DFT results

In experiments on SiC (R3m), the volume is 10.36 Å³/atom (diffraction). Within GFN1-xTB (tight binding), SiC (space group P63mc, #186) is found to have a V/N of 11.3 Å³/atom. In the lab, SrCl2 (Fm-3m) shows a volume of 28.30 Å³/atom (diffraction). Within GGA-PBEsol, strontium chloride (SrCl2) (space group Pnnm, #58) (remark: doubtful) is found to have a V/N of 32.6 Å³/atom. Ba2ZrTiO6 (space group Fm-3m) (+1% biaxial strain in the (001) plane) was studied in GGA-PBEsol, where its V/N equals 13.7 Å³/atom. Within MACE-MPA-0 (machine-learned potential), Ni4SiGe3 (space group Pm) (-2.4% biaxial strain in the (100) plane) is found to have a V/N of 13.0 Å³/atom. indium gallium nitride (InGa2N3) (space group Cm, #8) ((100) plane strained biaxially by +1%) was studied in GGA-PBE, where its V/N equals 13.3 Å³/atom. In4S3Te3 (space group C2/m, #12) was studied in r²SCAN+rVV10, where its V/N equals 27.8 Å³/atom. Within PET-OMat-S (machine-learned potential), TiNiSi2 (space group P4/mmm) is found to have a V/N of 12.8 Å³/atom. Experiment gives Sc2Ni2Sn (P4/mbm) a volume of 17.00 Å³/atom (diffraction). Within PET-OMat-S (machine-learned potential), Sc2Ni2Sn (space group P4/mbm) is found to have a V/N of 17.1 Å³/atom. In experiments on Cu2P2O7 (C2/m) at ambient pressure, the volume is 10.91 Å³/atom (diffraction). Within GGA-PBE, β-Cu2P2O7 (space group C2/m, #12) (12 GPa) (remark: doubtful) is found to have a V/N of 10.3 Å³/atom. GeSe2 (space group Ibam, #72) was studied in PBE+D3(BJ), where its V/N equals 28.1 Å³/atom. Within SevenNet-l3i5 (machine-learned potential), GeSb2Se2Te2 (space group Imm2, #44) (2 GPa) is found to have a V/N of 28.4 Å³/atom. Measurements on HgS (F-43m) find a volume of 25.05 Å³/atom (diffraction). Within Stillinger-Weber (force field), mercury sulfide (HgS) (space group P63mc, #186) is found to have a V/N of 25.1 Å³/atom. CsCl-type AlCo was studied in LDA, where its V/N equals 10.9 Å³/atom. MnCuZn2 intermetallic (space group P4/mmm, #123) was studied in MACE-MPA-0 (machine-learned potential), where its V/N equals 13.2 Å³/atom. Ga4PAs3 (space group Amm2) was studied in PET-OMat-S (machine-learned potential), where its V/N equals 23.1 Å³/atom. YAl4N5 (space group R-3m) (+1% biaxial strain in the (10-10) plane) was studied in PET-MAD-S 1.6+D3(BJ) (machine-learned potential), where its V/N equals 9.5 Å³/atom. Experimentally, In6Se7 (P21) has a volume of 25.55 Å³/atom (diffraction). Within GGA-PBEsol, In6Se7 (space group P21/m) is found to have a V/N of 25.3 Å³/atom. Measurements on unstrained K2PdCl4 (P4/mmm) find a volume of 28.77 Å³/atom (diffraction). potassium palladium chloride (K2PdCl4) (space group P4/mmm, #123) ((100) plane strained biaxially by +3.6%) was studied in r²SCAN, where its V/N equals 30.8 Å³/atom. Experiment gives unstrained GaAs (F-43m) a volume of 22.59 Å³/atom (diffraction). Within r²SCAN, gallium arsenide (GaAs) ((110) plane strained biaxially by -1.2%) is found to have a V/N of 22.5 Å³/atom. Within GGA-PBEsol, ScAl intermetallic (space group Fd-3m, #227) is found to have a V/N of 19.0 Å³/atom. As measured, unstrained K2Se (Fm-3m) has a volume of 37.69 Å³/atom (diffraction). antifluorite K2Se ((001) plane strained biaxially by +3%) was studied in SevenNet-0 (machine-learned potential), where its V/N equals 40.3 Å³/atom. Within PET-OMat-S (machine-learned potential), CuZn3O4 (space group C2/m) (-0.5% biaxial strain in the (001) plane) is found to have a V/N of 10.3 Å³/atom. ScInN2 (space group Pmn21) was studied in GGA-PBEsol, where its V/N equals 14.8 Å³/atom. Within LDA, GaInSTe (space group Fmmm, #69) (remark: doubtful: the k-mesh, or the interpolation on it, may be too coarse) is found to have a V/N of 25.0 Å³/atom.